Simulation summary

Crystal  Symmetry  Case  Theory  Remark  Result  measured
SiC2N4  Pn-3m  +3.6% biaxial strain in the (111) plane  DD-PBE0  -  optical transition energy (median) 9.977 eV  -
Mg₂OSc₆  Fm3̄m  biaxial ε∥ = -2.4%, (001) plane  GGA-PBEsol  -  DOS near EF (about ±0.2 eV) 1.120 states/eV per atom; strain energy 9.138 meV per atom; average in-plane stress (σxx + σyy)/2 (tensile > 0) -2.933 GPa  -
MnCo2In  Fm-3m  -  HSE  doubtful  ΔHf -0.16 eV per atom  -
VMnIrAu  Pmmm  -  GGA-PBEsol  doubtful  mean atomic volume 13.9 Å³/atom  -
BaHfPb2O6  P4mm  -  optPBE-vdW  doubtful  hole effective mass (harmonic mean over directions) 1.902 mₑ  -
Bi₂Cl₈Hg₃S₂  C2/m  biaxial ε∥ = +0.8%, (100) plane  rev-vdW-DF2  -  computed E_gap 2.83 eV  unstrained Bi2Cl8Hg3S2 (C2/m): band gap = 3.26 eV (optical measurement)
C₁₀H₂₀N₆NiO₈S₂  P1̄  -  rVV10  without LO-TO splitting  highest-frequency Γ mode without LO–TO splitting 3225 cm-1  -
CsMg2Cd2As3  P4mm  -  r²SCAN  -  conduction-band effective mass 0.28 mₑ  -
C₄H₁₂Si  Pnma  at 2 gigapascals  HSE06+D3  -  computed E_gap 7.65 eV  -
AlCo₂Mn  Pm3̄m  -  WC  doubtful: it includes the strain energy of another functional's geometry  ΔE vs. Fm3̄m order 57.50 meV per atom  -
SrBiFeNbO6  R3  -  LDA+U  -  largest atomic spin magnetic moment 3.633 μB  -
Pt₂PuSi₂  P4/nmm  -  PBEsol+SOC  not the ground state  computed E_gap 0.00 eV  -
AgCaFTe  P4/nmm  -1% [001] uniaxial strain  HSE  -  computed smallest valence-to-conduction band gap at the same k-point 2.184 eV; strain energy 0.386 meV per atom; uniaxial stress (tension positive) -0.502 GPa  -
B1 NY  -  +0.75% [001] uniaxial strain  GGA-PBEsol  -  strain energy 0.746 meV per atom; uniaxial stress (tension positive) 2.275 GPa  -
Mo4Fe  I4/m  -  r²SCAN  -  DOS near EF (about ±0.2 eV) 0.657 states/eV per atom; near-EF spin polarization 18.82 %; largest atomic spin magnetic moment 2.776 μB  -
As₄BGa₄P  Imm2  biaxial ε∥ = +1%, (100) plane  GGA-PBEsol  -  strain energy 2.219 meV per atom; average in-plane stress (σxx + σyy)/2 (tensile > 0) 1.755 GPa  -
Cu₃Zr₅  P4/mmm  -  MS-PBEl  -  DOS near EF (about ±0.2 eV) 0.815 states/eV per atom  -
Ca₂O₆RhZn  C2/m  -  r²SCAN  -  strong optical absorption onset E_onset at 10 μm⁻¹ 0.773 eV; reflectance (589 nm) 20.21 %; n at 589 nm 1.668; k at 589 nm 1.115; n at 193 nm 1.353; k at 193 nm 0.726  -
Sr4CuAuAs2  P4/mmm  -  MACE-MPA-0 (machine-learned potential)  -  elastic stiffness constant C44 14.46 GPa; Hill-averaged Poisson ratio 0.267; isotropic aggregate VP 3.222 km s⁻¹; transverse sound velocity vt of the polycrystalline aggregate 1.816 km s⁻¹; θD from the mean sound velocity 198.4 K  -
In₃O₇V  R3m  -  HSE  -  computed smallest valence-to-conduction band gap at the same k-point 4.376 eV  -
F₅O₂Pd  P1  -  LDA  doubtful: it includes the strain energy of another functional's geometry  ΔHf -1.04 eV per atom  -
BCu₂GaSe₄  Ama2  -  PET-OMat-S (machine-learned potential)  -  ΔHf -0.24 eV per atom  -
Al₆HfSc₂Zr₃  C2  -  PET-MAD-S 1.6 (machine-learned potential)  -  E_rel (reference: Imm2 ordering, 33% unlike pairs) -2.181 meV per atom  -
Hf4RuN4  I4/m  -  r²SCAN  -  DOS near EF (about ±0.2 eV) 0.445 states/eV per atom  -
ordered Si₀.₅Sn₀.₅  P4₁22  -  MS2  -  computed smallest valence-to-conduction band gap at the same k-point 0.326 eV  -
CsH₄PtRb  I4̄m2  +2% [100] uniaxial strain  HSE  -  computed E_gap 3.54 eV  -
CoFeSi  Pnma  -  PBEsol+DMFT  -  maximum long-time d-shell magnetic moment in the paramagnetic phase 0.776 μB; largest instantaneous d-shell moment m_inst 1.852 μB; quasiparticle mass enhancement 1/Z 1.797  -
Al₈Cu  I4/mmm  -  PET-OMat-S (machine-learned potential)  without LO-TO splitting  highest-frequency Γ mode without LO–TO splitting 304 cm-1  -
AlAuSi₂V₄  P6̄m2  -  GGA-PBEsol  -  DOS near EF (about ±0.2 eV) 0.779 states/eV per atom; G_VRH 42.08 GPa; modulus of elasticity (Hill average) 114.6 GPa; elastic stiffness constant C11 157.2 GPa; elastic stiffness constant C12 117.0 GPa; elastic stiffness constant C13 125.9 GPa  -
Ag₂AlY  Fm3̄m  -  LDA  -  ΔHf -0.42 eV per atom  -
Pb3ZnSe2Te2  R-3m  -  SevenNet-0 (machine-learned potential)  -  lowest zone-centre optic mode frequency (negative when imaginary) -33.66 cm-1  -
p-chloranil (C₆Cl₄O₂)  -  biaxial ε∥ = -0.75%, (001) plane  GAM  doubtful  conduction-band effective mass 4.90 mₑ  -